Computed values

We ran HSE06 on CdSnZn2Te4 (I-4, #82) (-0.75% isotropic strain within the (001) plane) and found that its calculated Eg^dir is 1.803 eV, its energy difference ΔE with respect to the unstrained lattice is 0.522 meV/atom and its mean in-plane stress σ∥ (positive = tensile) is -0.271 GPa.
When lead telluride (P63mc, #186) is calculated with LC-ωPBE (remark: doubtful), the calculated Eg^dir is 3.698 eV. As measured, PbTe (rocksalt, Fm-3m) has a smallest direct gap of 0.32 eV (300 K, direct).
When ZrTiSnS6 (R3) (-1% biaxial strain in the (0001) plane) is calculated with HSE06+D3, the calculated Eg^dir is 1.880 eV, the energy difference ΔE with respect to the unstrained lattice is 2.554 meV/atom and the mean in-plane stress σ∥ (positive = tensile) is -1.651 GPa.
We ran mTASK on Mg2Cd5Te7 (R3m, #160) and found that its calculated Eg^dir is 2.425 eV.
When silica (P212121, #19) is calculated with HSE06, the calculated Eg^dir is 7.400 eV. Experiment gives SiO2 (P42/mnm) an optical gap of 8.75 eV (single crystal, 290 K, optical absorption threshold).
We ran HSEsol on Ga3AlSe2S2 (P3m1, #156) and found that its calculated Eg^dir is 2.460 eV and its orientationally averaged effective hole mass (harmonic average) is 0.511 m_e.
We ran PBE0 on carbon dioxide (P42/mnm, #136) (at p = 2 GPa) and found that its calculated Eg^dir is 10.41 eV.
We ran HSE03 on Cd2Hg2Te3S (P1) (-3% uniaxial strain along [001]) and found that its calculated Eg^dir is 0.525 eV.
When Li2GaAlO4 (Pmn21, #31) is calculated with rSCAN, the calculated Eg^dir is 4.508 eV.
When Ag2UO4 (I4/mmm, #139) is calculated with DD-RSH-CAM, the calculated Eg^dir is 3.948 eV.
When ScAgS2O8 (C2/m, #12) is calculated with r²SCAN, the calculated Eg^dir is 3.548 eV.
When SnGe2SeTe2 (Cm) (+1.5% uniaxial strain along [010], other dimensions held) is calculated with HSE06@PBE, the calculated Eg^dir is 0.786 eV.